PET-OMat-S (machine-learned potential) predicts that the (11-20) surface of CsKBr2 (space group R-3m) (7.5 Å film) has a surface energy of 0.17 J/m2.
rigid-ion Morse (force field) predicts that the (10$\bar{1}$0) face of Mg$_{2}$ZnO$_{3}$ (space group P$\bar{3}$m1) (d$_{slab}$ = 5.2 Å) has a surface energy of 2.55 J/m2.
DFT-PBEsol predicts that the (1 0 0) face of Si$_{2}$CGe (space group Pmn2$_{1}$) (d$_{slab}$ = 8.1 Å) has a mean distance to the nearest neighbour of 1.999 Å, a distance between the film's outermost nuclei of 8.042 Å and a shortest distance between two atoms of 1.787 Å.
PET-MAD-S 1.6 (machine-learned potential) predicts that Ta$_{2}$C (space group P$\bar{3}$1m) has a bulk modulus of 262 GPa.
DFT (r2SCAN) gives a neutral As-on-Ga antisite defect in GaAl$_{3}$As$_{3}$Sb (space group R3m) (32 atoms/cell) a mean outward shift of the defect site's first shell of neighbours of 0.124 Å and a largest shift of a host atom of 0.193 Å.
PET-OMat-S (machine-learned potential) gives TlIn$_{3}$S$_{4}$ (space group I$\bar{4}$2m) (remark: doubtful: the cell and its end members may not have kept one structure) an energy of mixing from TlS and InS in the I4/mcm structure of 97.84 meV/atom.
DFT (r2SCAN) gives CaF2-type NiSi$_{2}$ a density of states within about 0.2 eV of the Fermi level of 0.272 states/eV per atom and a mean Fermi velocity of 6.781 10⁵ m/s.
DFT (r2SCAN) predicts that Ag$_{2}$S (space group Cmcm) has a volume of 20.4 Å³/atom. Experiment gives Ag2S (P21/c) a volume of 18.93 Å³/atom (diffraction).
DFT-PBE predicts that the (0 0 1) face of CuP$_{2}$ (space group P2$_{1}$/c) (d$_{slab}$ = 7.0 Å) has a work function of 5.19 eV.
DFT-PBE predicts that the (11$\bar{2}$0) face of GeSiCSn (space group P3m1) (d$_{slab}$ = 5.6 Å) has a density of states within about 0.2 eV of the Fermi level of 0.353 states/eV per atom.
DFT-PBEsol gives F incorporated on the O sublattice (next to 1 Hf and 2 Zr) in ordered Hf$_{0.5}$Zr$_{0.5}$O$_{2}$ (space group I$\bar{4}$m2) (25% F-doped) a lattice constant a of 4.057 Å and a mean distance from the doped site to its 3 nearest neighbours of 2.148 Å.
DFT (LDA) predicts that a free-standing 2D crystal of Ga$_{3}$Te$_{2}$Se (space group C2/m) (2-layer) has a computed smallest direct gap of 1.286 eV. In the lab, Ga3Te2Se (alloy, C2/m) shows a band gap of 1.78 eV (nanostructure, room-temperature photoluminescence).
DFT-PBEsol gives a neutral Ru-on-Al antisite defect in RuCuAl$_{4}$ (space group P4/mmm) (24 atoms/cell) a density of states within about 0.4 eV of the Fermi level of 0.406 states/eV per atom.
DFT-PBEsol predicts that Ti$_{4}$Pt$_{4}$Si$_{3}$Ge (space group P$\bar{4}$3m) has a volume of 16.8 Å³/atom.
DFT-PBEsol predicts that the (11-20) surface of Sn3C2Ge (space group P3m1) (5.6 Å film) has a surface energy of 0.71 J/m2.
DFT-PBE gives ordered Nb$_{0.5}$Ta$_{0.5}$Mo (space group Fm$\bar{3}$m) a density of states within about 0.2 eV of the Fermi level of 0.609 states/eV per atom.
optB88-vdW gives Sb substituting for Se (site 1 of 3) in W2SSe3 (space group Pmn21) (16.7% Sb) a computed widest gap near the Fermi level of 0.683 eV and a computed gap between filled and empty levels of 0.000 eV.
DFT-PBE predicts that Ca$_{6}$AuMg (space group C2/m) has a shortest distance between two atoms of 2.986 Å.
DFT (LDA) predicts that Ta2Si (space group I4/mcm) has a density of states within about 0.2 eV of the Fermi level of 0.549 states/eV per atom.
DFT-PBEsol predicts that HfSn5C6 (space group P31m) has a volume of 16.5 Å³/atom.
DFT-PBE predicts that the (0 1 0) face of Y$_{2}$Al$_{2}$GeSi (space group Amm2) (d$_{slab}$ = 8.0 Å) (remark: doubtful: it includes the strain energy of another functional's geometry) has a surface energy of 1.25 J/m2.
hybrid DFT (HSE06) gives a free-standing 2D crystal of Sb$_{2}$O$_{2}$BrI (space group P4mm) (2-layer) a computed band gap of 1.77 eV.
DFT-PBEsol gives NiPt (space group P$\bar{6}$m2) (remark: doubtful) a mean Fermi velocity of 2.447 10⁵ m/s.
LAK predicts that ordered Ta$_{0.5}$Nb$_{0.5}$N (space group Pmm2) has a density of states within about 0.4 eV of the Fermi level of 0.048 states/eV per atom.
DFT (LDA) predicts that Zn substituting for Al (site 1 of 3) in MoAl5 (space group P6322) (1 in 30) has a density of states within about 0.4 eV of the Fermi level of 0.202 states/eV per atom.
RPBE gives CoNiGeSi (space group P2$_{1}$/m) a density of states within about 0.2 eV of the Fermi level of 0.382 states/eV per atom.
DFT (r2SCAN) predicts that a neutral missing In atom (next to 4 As) in In$_{2}$GaAs$_{2}$Sb (space group P3m1) (24 atoms/cell) has a density of states within about 0.4 eV of the Fermi level of 0.346 states/eV per atom.
vdW-DF2 gives the (1 0 1) face of Ni$_{2}$B (space group I4/mcm) (d$_{slab}$ = 8.0 Å) a work function of 4.78 eV.
DFT-PBEsol gives Mg$_{3}$Cd$_{5}$Hg$_{2}$S$_{2}$Se$_{8}$ (space group Pm) a mean electron effective mass of 0.06 m_e.
DFT (r2SCAN) gives Mo incorporated on the Nb sublattice in TiNbB$_{2}$ (space group Amm2) (on 1 of 7 sublattice sites) a lattice constant a of 3.094 Å, a lattice constant b of 3.266 Å, a lattice constant c of 8.614 Å, a mean distance from the doped site to its 7 nearest neighbours of 2.388 Å and a change in volume per atom of -1.040 %.
vdW-DF-cx predicts that the (1 0 0) face of O'3-NaNiO$_{2}$ (d$_{slab}$ = 5.0 Å) has an electron affinity of 6.09 eV.
HSE06@PBE predicts that the (11$\bar{2}$0) face of MgZnSSe (space group P3m1) (d$_{slab}$ = 6.1 Å) has an ionization energy of 6.79 eV.